At the HSE06@PBE level, the (110) surface of MgO in Fm-3m (10.4 Å film) shows a calculated band gap E$_{g}$ of 3.68 eV. Measurements on bulk MgO (Fm-3m) find a band gap of 7.83 eV.

According to DFT-PBE, Pt substituting for Ni (8-fold site) in Ti3Ni4 in R-3 (12.5% Pt) has an electronic density of states near the Fermi level (within about 0.4 eV) of 0.932 states/eV per atom.

At the MACE-MPA-0 (machine-learned potential) level, a neutral vacancy on the Nb sublattice in ordered Ta$_{0.5}$Nb$_{0.5}$STe in P$\bar{6}$m2, no. 187 (vs. pure elements, 24 atoms/cell) (remark: doubtful: it includes the strain energy of another functional's geometry) shows a formation enthalpy of 2.09 eV.

At the DFT-PBE level, the (010) surface of TiGeSi in P2$_{1}$/c, no. 14 (9.8 Å slab) shows an electronic density of states near the Fermi level (within about 0.2 eV) of 0.606 states/eV per atom.

At the DFT (LDA) level, a sheet of CrSiTe$_{3}$ in R$\bar{3}$, no. 148 (2-layer) shows a maximum local spin moment of 3.047 μ_B.

According to DFT-r2SCAN, a neutral H interstitial defect in NbSSe in Pm, no. 6 (vs. pure elements, 36 atoms/cell) (remark: doubtful: it includes the strain energy of another functional's geometry) has a formation enthalpy of -0.53 eV.

According to PET-OMat-S (machine-learned potential), ordered Ga$_{0.5}$Al$_{0.5}$Sb in R3m, no. 160 has a volume per atom of 30.1 A^3/atom.

According to DFT-r2SCAN, a neutral H interstitial defect in ReSTe in I$\bar{4}$m2, no. 119 (simulation box of 24 atoms) has a largest atomic shift in the host crystal of 0.086 Å.

At the DFT-PBE level, the (001) surface of iron titanium sulfide (FeTi$_{2}$S$_{4}$) in C2/m, no. 12 (10.1 Å slab) (remark: doubtful) shows a calculated band gap E$_{g}$ of 0.00 eV.

According to DFT-PBEsol, the (10$\bar{1}$0) surface of L11 PtCu in R$\bar{3}$m, no. 166 (4.7 Å slab) has an electronic density of states near the Fermi level (within about 0.2 eV) of 0.896 states/eV per atom.

According to DFT-PBEsol, the (11$\bar{2}$0) surface of lithium aluminum sulfide (LiAlS$_{2}$) in P3m1, no. 156 (9.4 Å slab) has an E$_{vac}$ − E$_{VBM}$ of 6.00 eV.

At the B3LYP level, a neutral vacancy on the O sublattice in gold copper oxide (AuCuO) in Cmme, no. 67 (simulation box of 24 atoms) shows a calculated widest DOS gap near the Fermi level E$_{F}$ of 2.068 eV and a calculated E$_{gap}$ (HOMO-LUMO) of 2.068 eV.

At the LAK level, HfTiO4 in Pc (remark: doubtful: it includes the strain energy of another functional's geometry) shows a ΔE$_{f}$ of -3.66 eV/atom. Measurements on HfTiO4 (orthorhombic alpha-PbO2 type, disordered, Pbcn) find a formation enthalpy of -2034 kJ/mol, or -3.513 eV/atom (powder, 298 K, oxide-melt solution calorimetry with tabulated oxide enthalpies).

At the vdW-DF level, the (110) surface of intermetallic MnCo$_{3}$ in Pmmm, no. 47 (6.1 Å slab) shows a WF of 4.52 eV.

At the DFT-PBE level, a Ge dopant on an As site (site 1 of 2) in ordered In$_{0.5}$Al$_{0.5}$As$_{0.25}$Sb$_{0.75}$ in Pm, no. 6 (1 out of 4) shows a calculated E$_{gap}$ (HOMO-LUMO) of 0.000 eV.

According to DFT-r2SCAN, a neutral Ta vacancy (3-fold site) in Ta8C5 in R-3m (26-atom cell, Ta-rich) has a formation enthalpy of 3.00 eV.

At the revPBE level, a sheet of ordered In$_{0.5}$Ga$_{0.5}$S$_{0.5}$Se$_{0.5}$ in R3m, no. 160 (layer number N = 1) shows an E$_{vac}$ − E$_{VBM}$ of 5.78 eV.

At the DFT-HSE06 level, a sheet of BiSbTe$_{3}$ in C2/m, no. 12 (layer number N = 1) shows an E$_{vac}$ − E$_{VBM}$ of 5.36 eV.

According to DFT-PBE, a neutral vacancy on the Pt sublattice in MnP-type PtSi (simulation box of 32 atoms) has an electronic density of states near the Fermi level (within about 0.4 eV) of 0.263 states/eV per atom.

According to PET-OMat-S (machine-learned potential), InB$_{3}$P$_{2}$Sb$_{2}$ in Pm, no. 6 has a volume per atom of 18.2 A^3/atom.

According to PET-OMat-S (machine-learned potential), a neutral vacancy on the As sublattice (site 3 of 4) in Al$_{6}$PAs$_{4}$Sb in P3m1, no. 156 (vs. pure elements, 48 atoms/cell) has a formation enthalpy of 3.74 eV.

According to MACE-MPA-0 (machine-learned potential), a neutral Al vacancy (5-fold site) in BaAl4 in Immm (under -3% of biaxial strain in the (100) plane, 25-atom cell, Ba-rich) has a formation enthalpy of 0.76 eV.

At the DFT-PBE level, a neutral vacancy on the Na sublattice in ordered Na$_{0.5}$Li$_{0.5}$NbO$_{3}$ in R3, no. 146 (simulation box of 40 atoms) shows a mean radial shift ⟨Δr⟩ of the defect's first neighbours (negative if inward) of 0.064 Å and a largest atomic shift in the host crystal of 0.085 Å.

According to revPBE, the (11-20) surface of HgCdSTe in R3m (4.4 Å film) (remark: doubtful: it includes the strain energy of another functional's geometry) has a surface formation energy of 0.07 J/m².